Simulation summary

(1-10)-oriented Ag16Al15AsTe8Se24 surface (space group P1) by r2SCAN meta-GGA → surface energy γ 0.37 J/m²
Cu2MgSiSe3S (space group Cm) by derived from a search for surface states (r2SCAN) → semilocal Eg(surface)/Eg(bulk) 100 %
m-LaNbO4 by r2SCAN+rVV10 → V/N 13.8 Å³/atom [experiment: volume 13.95 Å³/atom (diffraction)]
α-ZnP2O6 by HSE06 hybrid DFT → calculated band gap 7.09 eV
magnesium manganese oxide MgMn4O8 (space group Imm2) by HSE06 hybrid DFT → formation enthalpy -1.90 eV/atom
Mg3O2(OH)2 (space group P-3m1) by HSE06 hybrid DFT → calculated band gap 5.99 eV
ZnScAlO4 (space group Cmcm) by r2SCAN meta-GGA → density ρ 4.30 g/cm3, energy relative to competing phases 100 meV/atom, E_coh 5.88 eV/atom
silver gold aluminum oxide AgAuAl2O4 (space group P-6m2) by r2SCAN, averaged at 300 K, over all directions → average effective mass of holes 0.73 m_0